KICl$_{4}$ (P4/mcc, No. 124) was studied in r2SCAN, where its mean atomic volume equals 33.8 Å³ per atom. Measurements on KICl4 (P21/c) find a volume of 32.35 Å³/atom (diffraction).

SbAsO$_{3}$ (Pc, No. 7) was studied in HSE06+D3 (remark: without LO-TO splitting), where its highest optical phonon frequency at Γ equals 828 cm-1.

Ba2AcAu3Si3 (P3m1) was studied in r2SCAN+rVV10, where its mass density equals 8.28 g cm⁻³, its E$_{hull}$ (compound itself excluded from the hull) equals 24 meV atom⁻¹, its atomisation energy per atom equals 4.54 eV per atom and its DOS at E$_{F}$ equals 0.43 per eV per atom.

Within r2SCAN+rVV10, ordered Sr$_{0.5}$Ca$_{0.5}$Ga$_{3}$ (Imma, No. 74) is found to have a mean atomic volume of 21.3 Å³ per atom.

Within HSE06, Y$_{2}$O$_{4}$ (C2/m, No. 12) (remark: without LO-TO splitting) is found to have a highest optical phonon frequency at Γ of 982 cm-1.

SrPbLaF7 (Imm2) was studied in r2SCAN, where its calculated bandgap energy equals 5.38 eV.

Within r2SCAN, InS (Pnnm, No. 58) is found to have a mass density of 4.91 g cm⁻³, an E$_{hull}$ (compound itself excluded from the hull) of -37 meV atom⁻¹ and an atomisation energy per atom of 3.38 eV per atom. Measurements on InS (Pnnm) find a density of 5.2 g/cm³ (orthorhombic, 298 K).

Tb2Rh3In (R-3m) was studied in r2SCAN (remark: 4f moments left out), where its total magnetic moment per atom equals 0.00 μ_B/atom.

zircon-type TaBO$_{4}$ was studied in r2SCAN+rVV10, where its minimum optical phonon frequency at q = 0 equals 155 cm-1 and its max. Gamma-point phonon frequency (incl. LO/TO splitting) equals 1171 cm-1.

tetragonal ErNb4C5 (I4/m, #87) was studied in a learned potential, on a structure that the potential relaxed and DFT didn't, where its volume after relaxation with a machine-learning interatomic potential instead of DFT equals 11.64 Å³ per atom, its E$_{f}$ (MLIP energy and geometry, not DFT-relaxed) equals -0.652 eV per atom and its MLIP energy above competing phases (MLIP-relaxed structure, no DFT relaxation) equals 4 meV atom⁻¹.

Within HSE06, TlRbI$_{4}$ (I4mm, No. 107) is found to have a calculated smallest valence-to-conduction band separation at the same k-point of 2.34 eV.

Within LDA, ZnC2 (P-3m1) is found to have a total magnetic moment per atom of 0.00 μ_B/atom.

Within HSE06 with spin-orbit coupling, AlInBi$_{2}$Se$_{5}$ (R3m, No. 160) is found to have a fraction of the CBM spin texture along a single axis (HSE06) of 50 %, a HSE06 spin-splitting energy ΔE at the CBM of 42 meV, a HSE06+SOC band gap of 0.15 eV, a VBM spin splitting (HSE06) of 33 meV, a Rashba spin-orbit coupling parameter at the bottom of the conduction band in HSE06 of 1.06 eV Å and an overall single-axis fraction of the CBM spin texture (HSE06) of 50 %.

Within r2SCAN, ZnRh$_{4}$B$_{3}$ (Pmmm, No. 47) is found to have a formation energy from the elements of -0.41 eV per atom.

Be$_{2}$LiNaF$_{6}$ (Pbca, No. 61) was studied in r2SCAN, where its mean atomic volume equals 9.9 Å³ per atom.

SrSn2GeSe4 (Cmmm) was studied in r2SCAN+rVV10, where its formation energy from the elements equals -0.81 eV per atom.

Ga$_{2}$GeS$_{4}$ (P$\bar{3}$m1, No. 164) was studied in r2SCAN+rVV10, where its mass density equals 3.78 g cm⁻³, its E$_{hull}$ (compound itself excluded from the hull) equals 85 meV atom⁻¹ and its atomisation energy per atom equals 3.79 eV per atom.

MgLi$_{4}$SeS$_{2}$ (R$\bar{3}$m, No. 166) (temperature: 300, bands: hse06, carriers: holes, doping: 19) was studied in perturbation theory (r2SCAN), where its electronic dielectric constant supplied to AMSET equals 4.2.

Ti$_{2}$ZrO (Cmmm, No. 65) was studied in r2SCAN, where its mass density equals 5.69 g cm⁻³, its E$_{hull}$ (compound itself excluded from the hull) equals -33 meV atom⁻¹, its atomisation energy per atom equals 6.03 eV per atom and its DOS at E$_{F}$ equals 0.57 per eV per atom.

Within r2SCAN, PdBe$_{4}$O$_{5}$ (P4$_{2}$/mmc, No. 131) is found to have a formation energy from the elements of -2.44 eV per atom.

Ir$_{6}$MoLi (P4/mmm, No. 123) was studied in time-dependent r2SCAN, where its main EELS peak energy (TDDFT) equals 30.4 eV.

Within Boltzmann equation in PET-MAD (on a structure that the potential relaxed and DFT didn't), HfS$_{3}$ (P2$_{1}$/m, No. 11) (temperature: 300) is found to have a mean lattice thermal conductivity κ$_{L}$ at 300 K (BTE, machine learning potential) of 10.70 W/(m·K), a highest principal lattice thermal conductivity at 300 K from the Peierls–Boltzmann equation with a machine-learned force field of 22.00 W/(m·K), a smallest eigenvalue of κ$_{lat}$ (ML potential, phonon BTE, T = 300 K) of 0.70 W/(m·K), an anisotropy factor κ$_{lat}$(max)/κ$_{lat}$(min) at T = 300 K from the BTE with MLIP force constants of 30.15, a κ$_{L}$,avg (300 K, isotopically pure, BTE, MLIP) of 10.80 W/(m·K) and an average phonon linewidth-to-frequency ratio at 300 K from the Boltzmann transport equation with a machine-learned interatomic potential of 1.3 %.

CuTe$_{2}$I (P1, No. 1) was studied in HSE06+D3, where its total magnetic moment per atom equals 0.00 μ_B/atom.

Within r2SCAN, NiSr$_{6}$Ge (P3m1, No. 156) is found to have a mass density of 3.11 g cm⁻³, an atomisation energy per atom of 2.63 eV per atom and a DOS at E$_{F}$ of 0.818 per eV per atom.

Within PBEsol, OsSrSi$_{3}$ (I4mm, No. 107) is found to have a mean linear thermal expansion coefficient at 300 K (full QHA, PBEsol) of 11.5 ppm/K and a PBEsol thermal expansion mode cancellation ratio −α$_{neg}$/α$_{pos}$ at 300 K of 0.0 %.

Within HSE06, LiSbS2 (C2/c) is found to have a calculated bandgap energy of 0.63 eV.

rock-salt BaO (Fm-3m) was studied in r2SCAN, where its low-frequency dielectric constant equals 59.3. When BaO (Fm-3m) is measured, the static permittivity is 34 (298 K).

Within r2SCAN+rVV10, TlNaCl$_{4}$ (I$\bar{4}$2m, No. 121) is found to have a formation energy from the elements of -1.28 eV per atom.

Within r2SCAN+rVV10, LiAlGeSe4 (I-4) is found to have a mean atomic volume of 24.1 Å³ per atom.

Within r2SCAN+rVV10, SnCd$_{3}$P$_{2}$S$_{2}$ (Pmc2$_{1}$, No. 26) is found to have a mean atomic volume of 25.1 Å³ per atom.

Within r2SCAN, GaHg$_{2}$Mg$_{3}$ (Pmma, No. 51) is found to have a formation energy from the elements of -0.18 eV per atom.

Within a Pourbaix diagram (r2SCAN, with tabulated energies of ions and oxides), YP$_{2}$O$_{6}$F (I2$_{1}$2$_{1}$2$_{1}$, No. 24) (pH: 7) is found to have a ΔG$_{pbx}$ (pH 7, 1.23 V) of 0.22 eV per atom, a fraction of non-O, non-H atoms dissolved or released as gas at pH 7 and 1.23 V of 50 % and a PBR based on oxygen-containing solid products (pH 7, 1.23 V) of 0.5.